r²SCAN run on Cr1 K1 Se2 (space group #160) finished: volumetric mass density = 4.38 g cm⁻³, energy above the convex hull of competing phases = 7 meV/atom, cohesive energy (E_coh) = 3.47 eV atom⁻¹
GGA-PBE run on La1 P2 Ru2 (space group #139) finished: volume per atom = 18 Å^3/atom
r2SCAN+rVV10 run on Br1 I1 Li2 (space group #166) finished: volumetric mass density = 3.91 g cm⁻³, energy above the convex hull of competing phases = 20 meV/atom, cohesive energy (E_coh) = 3.07 eV atom⁻¹
r²SCAN run on Cu2PtSe6 (space group Pnnm) finished: calculated energy gap = 0.0 eV
r²SCAN run on Ba1 Ni1 P2 Pd1 (space group #129) finished: bulk modulus = 75 GPa
r2SCAN+rVV10 run on Ga1 Mn2 Ni1 (space group #51) finished: site magnetic moment (max.) = 3.61 Bohr magnetons, net magnetization = 0.00 T, spin polarization ratio at the Fermi energy (absolute value) = 0.0 %, FM stabilisation energy against the most favourable competing order = -141 meV per magnetic atom
r2SCAN+U+rVV10 run on Cl6 Cs2 Mn1 Pd1 (space group #139) finished: site magnetic moment (max.) = 4.30 Bohr magnetons, net magnetization = 0.00 T, FM stabilisation energy against the most favourable competing order = -24 meV per magnetic atom
r²SCAN run on As7 K2 Na1 (space group #9) finished: net spin moment = 0.0 μ_B/atom
r2SCAN fit to orders run on Li9 Mn4 O16 Ti3 (space group #146), transition: Curie finished: Curie temperature T_C in the mean-field approximation (energy-mapping method) = 621 K, θ_CW (fit to energies of magnetic configurations) = 621 K, width of the magnon spectrum from mapping the energies of magnetic orders onto a spin model = 167 meV, spin stiffness D (fit to magnetic orderings) = 176 meV Å²
GGA-PBE run on K1 Lu3 O5 (space group #63) finished: ΔE_f = -3.1 eV atom⁻¹
GGA-PBE run on F7 Mn2 Na1 (space group #15) finished: volume per atom = 15 Å^3/atom
r²SCAN run on Co3 Fe5 (space group #65) finished: ΔE_f = -0.2 eV atom⁻¹
r²SCAN run on La2(CN2)NCl (space group Cmmm) finished: net spin moment = 0.0 μ_B/atom
r2SCAN+U run on Mg2HfO4 (space group Imma) finished: net spin moment = 0.0 μ_B/atom
a study of an altermagnet's splitting in HSE06 (with r2SCAN+U's k-mesh correction) run on schafarzikite-type CoAs2O4 (remark: from a coarse k-mesh) finished: HSE06 mean altermagnetic band splitting = 0.028 eV
r2SCAN+U run on Cr2 F6 Tl1 (space group #5) finished: ΔE_f = -2.6 eV atom⁻¹
r2SCAN+rVV10 run on LiGdN2H2 (space group R-3m) finished: volume per atom = 10 Å^3/atom
r²SCAN run on Ca1 Hf1 Ni2 Sb2 (space group #160) finished: net spin moment = 0.0 μ_B/atom
r2SCAN+U run on SrMnOF4 (space group P21/m) finished: site magnetic moment (max.) = 2.32 Bohr magnetons, net magnetization = 0.00 T, FM stabilisation energy against the most favourable competing order = -135 meV per magnetic atom
GGA-PBE run on Li2 Mg1 Pb1 (space group #225) finished: net spin moment = 0.0 μ_B/atom
r²SCAN run on Cl4 Mg5 S3 (space group #12), spin polarisation off finished: calculated energy gap = 4.3 eV
r²SCAN run on mäkinenite (NiSe) finished: site magnetic moment (max.) = 0.51 Bohr magnetons, net magnetization = 0.00 T, spin polarization ratio at the Fermi energy (absolute value) = 0.0 %, FM stabilisation energy against the most favourable competing order = -6 meV per magnetic atom
r2SCAN+rVV10 run on Ir1 Ni1 P1 S3 (space group #4) finished: net spin moment = 0.0 μ_B/atom
r2SCAN+rVV10 run on Ba3 Be1 Se4 (space group #217) finished: ΔE_f = -1.8 eV atom⁻¹
r²SCAN run on Hf2 Re1 Tc3 (space group #166) finished: volumetric mass density = 13.78 g cm⁻³, energy above the convex hull of competing phases = 36 meV/atom, cohesive energy (E_coh) = 6.88 eV atom⁻¹, N(E_F) = 1.05 per eV per atom
r²SCAN run on brown-phase BaLa2CuO5 finished: site magnetic moment (max.) = 0.61 Bohr magnetons, net magnetization = 0.08 T, FM stabilisation energy against the most favourable competing order = 1 meV per magnetic atom [measured: saturation moment per atom 0.95 μB (La 422-phase, tetragonal P4/mbm, per Cu atom)]
r²SCAN run on B1 Ba2 C3 N3 (space group #160) finished: ΔE_f = -0.5 eV atom⁻¹
GGA-PBEsol run on Li1 O2 Y1 (space group #14) finished: ΔE_f = -3.0 eV atom⁻¹
G0W0 with spin-orbit coupling run on PbCl2-type SrF2 finished: calculated energy gap = 11.3 eV
r²SCAN run on delta-TaON finished: volume per atom = 13 Å^3/atom [measured: TaON (P21/c): volume 10.76 Å³/atom (diffraction)]
r²SCAN run on Al1 Co22 Zr6 (space group #225) finished: ΔE_f = -0.2 eV atom⁻¹
GGA-PBE run on La1 Rh1 Tl2 (space group #63) finished: volumetric mass density = 10.86 g cm⁻³, energy above the convex hull of competing phases = 25 meV/atom, cohesive energy (E_coh) = 3.89 eV atom⁻¹, N(E_F) = 0.51 per eV per atom